When K3NiFeO4 (space group Cmcm, #63) is calculated with PBE+U, the magnetic moment per atom is 0.00 μ_B/atom. When R-phase BiFeO3 (at 10 GPa) is calculated with SevenNet-l3i5 (machine-learned potential), the lowest ω_opt(Γ) (< 0 if imaginary) is 105.9 cm^-1. When ordered Sr0.5Ca0.5CuSe2 (space group P4/mmm, #123) (-2.25% biaxial strain in the (100) plane, other dimensions held) is calculated with PBE, the calculated energy gap is 0.00 eV. When PdNiAg2 (space group Pmmm, #47) (spins alternating (100) planes) is calculated with PBE, the magnetic moment per atom is 0.00 μ_B/atom. We ran PBEsol on D022 TaAl3 (space group I4/mmm) (at 4 GPa) and found that its length of lattice vector a is 3.793 angstrom, its lattice parameter c is 8.418 angstrom, its ρ is 7.184 g/cm3, its average nearest-neighbor distance is 2.682 angstrom, its shortest Ta nearest-neighbour distance is 2.682 angstrom and its d_max from Ta to its first coordination shell is 2.833 angstrom. In the lab, TaAl3 (DO22, I4/mmm) at ambient pressure shows a = 3.84, c = 8.56 Å. In the lab, TaAl3 (I4/mmm) at ambient pressure shows a density of 7.02 g/cm³ (298 K). When ordered Ga0.5Al0.5P (space group Cm, #8) (+1.6% biaxial strain in the (001) plane, other dimensions held) is calculated with PBEsol, the average nearest-neighbor distance is 2.380 angstrom, the shortest Ga nearest-neighbour distance is 2.377 angstrom and the d_max from Ga to its first coordination shell is 2.390 angstrom. When ordered In0.5Ga0.5Sb (space group P3m1, #156) (-4.5% uniaxial strain along [0001]) is calculated with PBEsol, the energy relative to the unstrained structure is 17.79 meV per atom and the stress along the uniaxial loading direction (positive for tension) is -3.972 GPa. When RbCdGeAs2 (space group P-1) is calculated with PBE, the length of lattice vector a is 8.520 angstrom, the lattice constant b is 8.706 angstrom, the lattice parameter c is 8.914 angstrom, the ρ is 4.753 g/cm3, the average nearest-neighbor distance is 2.726 angstrom and the shortest Cd nearest-neighbour distance is 2.674 angstrom. When RbCdGeAs2 (P-1) is measured, a = 8.269, b = 8.452, c = 8.735 Å (single crystal, 173 K, single-crystal X-ray diffraction, on the paper's own axes). We ran LDA on L10 FeNi and found that its cell volume per atom is 10.3 Å³/atom. Measurements on it find a volume of 11.49 Å³/atom (diffraction). When ordered ZnS0.4Se0.4Te0.2 (space group I-4m2, #119) is calculated with PET-MAD-S 1.6 (machine-learned potential), the compression modulus is 63 GPa. We ran WC on GaAlNSb (space group P3m1, #156) and found that its cell volume per atom is 18.0 Å³/atom. When Ti2Cl3I3 (space group Pm) (+2.25% uniaxial strain along [010]) is calculated with PBE+D3(BJ) (remark: doubtful: the gap is so narrow that the bands may be crossed or inverted), the calculated minimum vertical band gap is 0.079 eV.